First-principles data

## Pd$_2$CuSn$_4$ (10$\bar{1}$1) surface (R$\bar{3}$m), film 7.4 angstroms in thickness
HSE06 hybrid DFT results
remark: doubtful: it includes the strain energy of another functional's geometry
γ$_{surf}$: 0.69 J/m^2

## AgAl$_7$ (11$\bar{2}$0) surface (R$\bar{3}$m), film 4.3 angstroms in thickness
HSEsol results
work function φ: 4.26 eV

## cadmium selenide (P4$_2$/mnm)
DFT (PBEsol) results
bulk modulus B: 48 GPa
experimental value: CdSe (wurtzite, P63mc): bulk modulus 53.7 GPa

## SrNiSi$_3$ (I4mm)
r2SCAN meta-GGA results
a: 4.172 angstrom
cell length c: 9.779 angstrom
experimental value: a = 4.193 Å (X-ray powder diffraction)

## Tl$_2$SeI$_4$ (I4/mmm)
HSE06 hybrid DFT results
calculated largest E$_g$ near the Fermi energy: 2.014 eV
calculated HOMO-LUMO energy gap ΔE$_{HL}$: 2.014 eV

## AgIn$_5$ (010) surface (Cmmm), film 13.1 angstroms in thickness
HSE06 hybrid DFT results
remark: doubtful
density of states within about 0.2 eV of the Fermi energy: 0.366 states/eV per atom

## SnSi3C (Imm2)
r²SCAN-L results
density of states within about 0.2 eV of the Fermi energy: 0.063 states/eV per atom

## ordered Zr$_{0.5}$Ti$_{0.5}$Pd$_3$ (P6$_3$/mmc)
r²SCAN+SOC results
V/N: 15.4 Å³/atom

## Lu4Zr3O12 (P-1), V substituting for Zr (site 2 of 2), 1 in 6
RS-DDH results
remark: doubtful
calculated largest E$_g$ near the Fermi energy: 3.750 eV

## Hf$_2$Zn$_2$Ga (P4/mbm)
SevenNet-l3i5 (machine-learned potential) results
remark: without LO-TO splitting
highest-frequency Γ mode without LO–TO splitting: 276 1/cm

## Cd$_2$ZnTe$_3$ (Cc), I$_\text{Te}$ defect (site 2 of 3), sublattice concentration 1/18
HSE06 hybrid DFT results
remark: doubtful: it includes the strain energy of another functional's geometry
energy of substitution: 1.39 eV

## YPt4GaAl2 (R-3m)
r2SCAN meta-GGA results
a: 4.248 angstrom
cell length c: 25.97 angstrom

## ZrMo3S5Te3 (P3m1)
r²SCAN+D3(BJ) results
density of states within about 0.4 eV of the Fermi energy: 0.203 states/eV per atom
degree of spin polarisation around E$_F$: 27.58 %
highest spin moment of any atom: 0.331 μB

## Zn$_2$Cr$_3$GaSe$_8$ (R$\bar{3}$m), neutral V$_\text{Cr}$ defect, supercell size: 28 atoms
HSE06 hybrid DFT results
remark: not the ground state
calculated HOMO-LUMO energy gap ΔE$_{HL}$: 0.000 eV
cell spin magnetic moment: 12 μB
highest spin moment of any atom: 3.171 μB

## chalcopyrite CdSnAs2 (I-42d), Ni substituting for Sn, 1 in 8
r2SCAN meta-GGA results
a: 6.115 angstrom
cell length c: 11.77 angstrom
⟨d$_{NN}$⟩ (dopant site, 4-fold coordination): 2.290 angstrom
volumetric strain based on volume per atom: -3.107 %

## LaY$_3$Po$_4$ (Pm$\bar{3}$m), Se$_\text{Po}$ defect (next to 2 La and 4 Y), sublattice concentration 1/16
BEEF-vdW results
density of states within about 0.4 eV of the Fermi energy: 0.753 states/eV per atom